Simulation summary

[r2SCAN+U] cubic RbNiF3 (Pm-3m): magnetization M = 0.00 μB per atom; vs measured: RbNiF3 (P63/mmc): net moment 0.151 μB/atom (at 4.2 K, from the saturation magnetisation, on a single crystal)
[r2SCAN] TmOsH₅ (Cmcm, No. 63) (remark: 4f moments left out): magnetization M = 0.00 μB per atom
[r2SCAN] Ni₂BeGa (P4/mmm, No. 123): magnetization M = 0.00 μB per atom
[r2SCAN] Mg₃MoN₄ (P-43m, No. 215): magnetization M = 0.00 μB per atom
[r2SCAN] cesium tungstate (Cs₂WO₄) (Pnma, No. 62): magnetization M = 0.00 μB per atom
[r2SCAN] YRh2In (Fm-3m): magnetization M = 0.00 μB per atom
[r2SCAN] Fe₂CoRh (Pmma, No. 51): magnetization M = 2.31 μB per atom
[PBEsol] ZnAlBO₄ (Pnma, No. 62): magnetization M = 0.00 μB per atom
[HSE06] ZnGa2SnAs4 (I-4): magnetization M = 0.00 μB per atom
[r2SCAN] LiAg₃In₄Te₈ (P-4, No. 81): magnetization M = 0.00 μB per atom
[r2SCAN+U] NiVO₃ (P-1, No. 2): magnetization M = 0.00 μB per atom
[HSE06+D3] Hg₂BeTe₃ (Cmc2₁, No. 36): magnetization M = 0.00 μB per atom